Simulation summary

1. ordered Ta0.5Nb0.5SiC2 [P3m1, trigonal], -3% (10-10) biaxial strain: optB88-vdW (remark: doubtful) mean density of states in a window of roughly ±0.2 eV centred on EF 0.344 states/eV per atom
2. tetragonal WO3 [P4/nmm, tetragonal], -1.2% (100) biaxial strain: PET-OMAD-S (machine-learned potential) maximum zone-centre vibrational frequency of the computational cell 1033 cm-1, E(ε) − E(0) 3.120 meV per atom, direction-averaged in-plane stress σip (positive for tension) -3.082 GPa
3. MgZn2S3 [P3m1], at 1 GPa: r²SCAN-L mean atomic volume 20.3 Å³ per atom
4. K2Li2Cd2Se3S [C2]: PBEsol E_form -1.02 eV per atom
5. BaSn3Te4 [Pm-3m, cubic]: LDA mean atomic volume 33.4 Å³ per atom
6. Cs2LiInF6 [P-3m1]: optB88-vdW (remark: without LO-TO splitting) maximum zone-center phonon frequency (no LO-TO splitting) 531 cm-1
7. ordered Mg0.4Cd0.6S [R3m, rhombohedral], biaxially strained by +1.5% in the (0001) plane, cell otherwise fixed: r2SCAN nearest-neighbor distance averaged over all atoms 2.510 Å, minimum first-shell distance around Cd 2.556 Å, distance from Cd to its farthest first-shell neighbor 2.567 Å
8. Hf2S [P63/mmc, hexagonal]: r2SCAN (remark: doubtful) mean density of states in a window of roughly ±0.2 eV centred on EF 0.423 states/eV per atom
9. YGaN2 [P2/m, monoclinic]: r2SCAN (remark: without LO-TO splitting) maximum zone-center phonon frequency (no LO-TO splitting) 726 cm-1
10. MgCdZnSe3 [Imm2, orthorhombic]: r²SCAN+D3(BJ) (remark: doubtful: it includes the strain energy of another functional's geometry) E_form -0.99 eV per atom
11. MgCdHgTe3 [P-4m2, tetragonal]: PBEsol mean atomic volume 34.0 Å³ per atom
12. ZrSbSe [Immm, orthorhombic]: PBEsol (remark: without LO-TO splitting) maximum zone-center phonon frequency (no LO-TO splitting) 250 cm-1
13. Cd3SeC3 [P-6m2, hexagonal]: HSE06 mean atomic volume 16.6 Å³ per atom
14. Ag3AsO4 [R3c, rhombohedral]: r2SCAN computed smallest direct gap 0.574 eV [observed: Ag3AsO4 (P-43n): band gap = 1.55 eV (powder, diffuse reflectance)]
15. Rb3SbF6 [R3]: optB86b-vdW E_form -2.75 eV per atom
16. RhPtNiAl3 [P3m1], -1.5% biaxial strain in the (0001) plane: PBEsol computed electronic band gap 0.00 eV